Calculated properties

PET-OMat-S (machine-learned potential) predicts that copper zinc oxide (CuZnO₂) in P3m1 (under uniaxial strain of +2% in the [11̄00] direction) has a volume of 12.1 Å³ per atom.
DFT-PBEsol gives lanthanum yttrium oxide (LaY₂O₄) in Cmcm (biaxially strained by +0.75% in the (001) plane) a volume of 14.6 Å³ per atom.
PET-OMat-S (machine-learned potential) gives lanthanum neodymium tin oxide (LaNd₂SnO) in P4/mmm (biaxially strained by +1% in the (001) plane) a volume of 25.3 Å³ per atom.
r2SCAN+rVV10 gives Y₄Pt₄Ga intermetallic in C2/m a volume of 21.4 Å³ per atom.
PBEsol+D3 gives BrF₂Na in R3̄m (under an applied pressure of 10 GPa) a volume of 14.7 Å³ per atom.
r2SCAN+SOC gives cubic PdSe₂ (under an applied pressure of 10 GPa) a volume of 18.5 Å³ per atom. Experiment gives PdSe2 (Pbca) at ambient pressure a volume of 21.20 Å³/atom (diffraction).
DFT-PBEsol gives Cs2PoI6 in Fm-3m a volume of 44.7 Å³ per atom. In experiments on it, the volume is 45.52 Å³/atom (diffraction).
PBEsol+D3(BJ) gives AsBaBiO₆ in P312 a volume of 15.5 Å³ per atom.